## ordered Mg₀.₂Zn₀.₈S [I4̄m2]
PET-MAD-S 1.6 (machine-learned potential) results
formation energy from the elements: -1.15 eV atom⁻¹

## Ni4Bi3Sb [P-6m2], +1.5% uniaxial strain along [1-100]
PBEsol results
N(E) within ~0.2 eV of E_F: 0.636 states/eV per atom
elastic strain energy: 1.197 meV/atom
tension-positive uniaxial stress: 1.461 GPa

## GeSc2Te4, sheet
PBEsol results
remark: without LO-TO splitting
highest-frequency Γ mode without LO–TO splitting: 247 cm^-1

## ordered MoS₀.₅SeTe₀.₅ [P2₁/m], ε_biax = +2.4% in the (001) plane
PW91 results
calculated E_g^dir: 1.046 eV

## ordered BiSbSe₁.₅Te₁.₅ [Pm], (001) plane strained biaxially by -1.5%, remaining dimensions unchanged
PBE+D3(BJ) results
elastic strain energy: 4.336 meV/atom
average in-plane normal stress (+ tensile, − compressive): -1.568 GPa

## TaMo₂CuAl₇ [Cm]
PET-OMAD-S (machine-learned potential) results
remark: without LO-TO splitting
highest-frequency Γ mode without LO–TO splitting: 382 cm^-1

## wurtzite MgO [P6₃mc], P = 4.5 GPa
PBEsol results
average electron effective mass: 0.35 m_0

## CaZn2Cu3 [Cmmm], +3% uniaxial strain along [100], other dimensions held
SevenNet-0 (machine-learned potential) results
elastic strain energy: 3.620 meV/atom
tension-positive uniaxial stress: 2.337 GPa

## HfTaSi4 [Pmma]
LDA results
formation energy from the elements: -0.50 eV atom⁻¹

## cubic Rb3Bi [Fm-3m]
HSE06+D3(BJ) results
calculated E_gap: 0.56 eV

## PdNi [P3̄m1]
PET-OMat-S (machine-learned potential) results
wavenumber of the lowest-lying optical phonon at the Brillouin zone centre (negative if imaginary): 63.90 cm^-1

## Pt10Tl2AsP [Pmmm]
PET-OMAD-S (machine-learned potential) results
formation energy from the elements: -0.19 eV atom⁻¹

## Ca₂BiNbO₆ [P4/mmm]
vdW-DF-C09 results
remark: doubtful: it includes the strain energy of another functional's geometry
formation energy from the elements: -2.33 eV atom⁻¹

## CdO [F4̄3m], ε_biax = +1.5% in the (001) plane
LAK results
remark: doubtful: the differences between the cells may be largely numerical noise or rounding; without LO-TO splitting
highest-frequency Γ mode without LO–TO splitting: 348 cm^-1
experiment: unstrained CdO (rocksalt, Fm-3m): highest zone-centre phonon 262 cm⁻¹ (infrared measurements)

## MgAl₂H₈ [P3̄m1]
rev-vdW-DF2 results
formation energy from the elements: -0.07 eV atom⁻¹
experiment: formation enthalpy -23.1 kcal/mol

## delafossite YCuO₂ [R3̄m], P = 1.5 GPa
PBEsol results
remark: doubtful
hole eff. mass (directional harmonic avg.): 1.595 m_0